Crystal & Symmetry & Case & Functional & Remark & Result & experiment \\
\hline
Mo₄S₃Se₄Te & Pm & neutral Se monovacancy (site 1 of 4), 24-site supercell & r2SCAN+D3(BJ) & - & calculated E_gap (HOMO-LUMO) 0.100 eV & - \\
ScAu₂ & I4/mmm & (001)-oriented surface, film thickness 17.6 Å & WC & - & calculated bandgap 0.00 eV & - \\
tetragonal ZrO₂ & - & Y on the Zr site, 1/8 substitution & r2SCAN meta-GGA & - & substitutional energy 2.48 eV & - \\
Al₂SSe & P6̄m2 & - & LDA+SOC & - & formation enthalpy -0.81 eV/atom & - \\
SrAu₂As₂ & P4/nmm & (100)-oriented surface, film thickness 9.0 Å & DFT (PBE) & - & E_vac − EF 4.18 eV & - \\
AgTiGe & - & slab model of the (101̄0) surface, around 12 Å in thickness, indices relative to the ordered structure's axes, outermost Ag exchanged for Tl & DFT (PBE) & - & E_vac − EF 3.54 eV & - \\
orthorhombic InS & - & - & DFT (PBEsol) & - & V/N 23.1 Å3/atom & volume 23.29 Å³/atom (diffraction) \\
Ga₃PAsSb & P3m1 & neutral interstitial Li, 24-site supercell & r2SCAN+rVV10 & - & electronic DOS in a window of about ±0.4 eV centered on the Fermi energy 0.148 states/eV per atom & - \\
Mg₅In & P6̄2m & Sn on the In site, 1/6 substitution & LAK & doubtful & electronic DOS in a window of about ±0.4 eV centered on the Fermi energy 0.371 states/eV per atom & - \\
ZrTaNb₂N₄ & P3m1 & vanadium on the Ta site, 1/4 substitution & r2SCAN meta-GGA & - & electronic DOS in a window of about ±0.4 eV centered on the Fermi energy 0.257 states/eV per atom & - \\
Cu & Fm3̄m & - & DFT (PBE) & - & Voigt-Reuss-Hill Poisson ratio ν_VRH 0.336; longitudinal sound speed in the polycrystalline material 4.862 km s⁻¹; speed of sound (shear waves, polycrystal) 2.416 km s⁻¹; elastic-constant Debye temperature TD 352.7 K & Poisson's ratio 0.35 (annealed), longitudinal speed of sound 4.7 km/s (polycrystal, 293 K), transverse speed of sound 2250 m/s (polycrystal, ultrasonic), Debye temperature 310 K (fcc, 298 K) \\
Sr₂TiRuO₆ & P4/mmm & N on the O site (next to 2 Ru), 1/24 substitution & r2SCAN meta-GGA & doubtful: the average over energy may be far from the value at the Fermi level itself, and can even change the other way & electronic DOS in a window of about ±0.4 eV centered on the Fermi energy 0.290 states/eV per atom & - \\
GeSi₂C₂Sn & P3m1 & Ga on the Ge site, 1/4 substitution & DFT (PBE) & - & electronic DOS in a window of about ±0.4 eV centered on the Fermi energy 0.128 states/eV per atom & - \\
TaMnGe₄ & C2/m & (100)-oriented surface, film thickness 12.4 Å & DFT (PBEsol) & - & electronic DOS in a window of about ±0.2 eV centered on the Fermi energy 0.546 states/eV per atom; spin polarization near the Fermi level 9.77 %; largest single-site spin moment (m_max) 1.721 Bohr magnetons & - \\
Ni₂GeSi & P2₁ & - & r2SCAN+rVV10 & doubtful: it includes the strain energy of another functional's geometry & formation enthalpy -0.22 eV/atom & - \\
fcc In & - & (001)-oriented surface, film thickness 7.0 Å & DFT (PBEsol) & - & average distance from each atom to its closest neighbor 3.265 angstrom; film thickness measured between the outermost atomic centers 4.575 angstrom; shortest interatomic distance 3.265 angstrom & - \\
NiPS₃ & - & neutral P monovacancy in a sheet, 30-site supercell & DFT-LDA & doubtful & E_vac − EF 5.35 eV & - \\
Zn2AsBr & R3m & - & PET-OMAD-S+D3(BJ) (machine-learned potential) & - & elastic stiffness constant C44 8.90 GPa & - \\
B2 TiZn & Pm-3m & (110) surface, 6.6 Å film & SevenNet-l3i5 (machine-learned potential) & - & E_surf 1.42 J m⁻² & - \\
Pt₂SSeTe₂ & P3m1 & (112̄0)-oriented surface, film thickness 3.9 Å & DFT (PBEsol) & - & calculated bandgap 0.00 eV & - \\
W₂S₃Se & P6̄m2 & Cl on the Se site, 16.7% Cl doping & PBE+D3(BJ) & - & unit-cell edge length a 3.173 angstrom; c-axis lattice parameter 24.60 angstrom; average distance from the dopant site to its 3 nearest neighbors 2.501 angstrom; atomic volume change ΔΩ/Ω0 -0.702 % & - \\
HfTaNbC3 & Imm2 & (010) surface, 9.0 Å film & r2SCAN+SOC & - & E_vac − EF 3.43 eV & - \\
MoSeTe & Pm & sheet, 1 layer & PET-MAD-S 1.6 (machine-learned potential) & doubtful: it includes the strain energy of another functional's geometry & formation enthalpy -0.40 eV/atom & - \\
Pt₂AuAg & C2/m & (010)-oriented surface, film thickness 8.4 Å & DFT-LDA & - & calculated bandgap 0.00 eV & - \\